Simulation summary

| compound | symmetry | case | theory | remark | result | expt. |
|---|---|---|---|---|---|---|
| Pd8Te | I4/mmm | - | r²SCAN | - | formation energy -0.13 eV/atom | - |
| SrIr4Ge6 | I-42m | - | r²SCAN | - | density 10.76 g/cm3; decomposition energy (negative if stable) 9 meV atom⁻¹; cohesive energy 5.33 eV/atom; DOS at EF 0.16 per eV per atom | - |
| MgIn2N2 | P63/mmc | - | r²SCAN | - | formation energy -0.35 eV/atom | - |
| Sr2Cu2ZnO2S2 | I4/mmm | - | an optimally tuned hybrid with spin-orbit coupling | - | theoretical bandgap energy 2.69 eV | band gap 2.7 eV |
| Zr2Cu2Ga3 | Cmcm | - | r²SCAN+rVV10 | - | formation energy -0.52 eV/atom | - |
| Ca2CdSb2 | Pnma | - | r²SCAN+rVV10 | - | volume per atom 29.3 Å3/atom | volume 29.25 Å³/atom (120 K, diffraction) |
| Ni2Sn | P63/mmc | (10-10) surface, no spin | r²SCAN | perhaps lowered by a distortion | E_surf 1.31 J/m^2 | - |
| Ti3Tc2Cd | P4/mmm | (001) facet | r²SCAN | - | r²SCAN ΔE_ads(F) -2.327 eV | - |
| HfZr | P-6m2 | - | r²SCAN | - | formation energy -0.01 eV/atom | - |
| Ge3Te4 | P212121 | - | r²SCAN+rVV10 | - | G-modulus 13 GPa; elastic modulus (E) 35 GPa | - |
| Zr2CN | R-3m | - | r²SCAN | - | formation energy -1.53 eV/atom | - |
| rock-salt tin(II) telluride | - | elements: metals | r²SCAN+rVV10 | - | lowest antisite pair formation energy 1.56 eV | - |